First-principles data

CeY3Rh4P4 in C2, #5 | r2SCAN+rVV10 (remark: doubtful: the average over energy may be far from the value at the Fermi level itself, and can even change the other way) | density of states within about 0.4 eV of the Fermi level 0.836 states/eV per atom
Sr4Ni5Pd3Sn2Ge6 in Fmm2, #42 | MACE-MPA-0 (machine-learned potential) | formation energy -0.54 eV per atom
Mn3FeZn12 in Im-3m, #229 | MACE-MPA-0 (machine-learned potential) (remark: without LO-TO splitting) | highest zone-center phonon frequency 204 cm⁻¹
C16H10ZnN4O2 in P-1, #2, P = 2 GPa | rVV10 | volume 9.1 Å³ per atom
Ni4Rh5Cu in P4/mmm, #123 | MACE-MPA-0 (machine-learned potential) | shear modulus (Hill average) 87.35 GPa | Young's modulus (Hill average) 228.9 GPa | elastic constant C11 338.2 GPa | elastic constant C12 125.4 GPa | elastic constant C13 167.6 GPa | elastic constant C33 228.7 GPa
PuNi5 in P6/mmm, #191 | PBEsol | net magnetic moment 0.52 μB per atom
CoNi6Cu5 in Immm, #71 | PET-OMat-S (machine-learned potential) | formation energy 0.05 eV per atom
C18H10Cl2O2S2 in P-1, #2, P = 4 GPa | r2SCAN+D3(BJ) | lattice constant a 3.520 Å | lattice constant b 8.365 Å | lattice constant c 10.84 Å | density 2.057 g/cm³ | mean distance to the nearest neighbour 1.262 Å | shortest distance from O to its first shell of neighbours 1.224 Å [observed: C18H10Cl2O2S2 (P-1): a = 3.861, b = 8.825, c = 11.232 Å (single crystal, 130 K, single-crystal X-ray diffraction, on the paper's own axes)]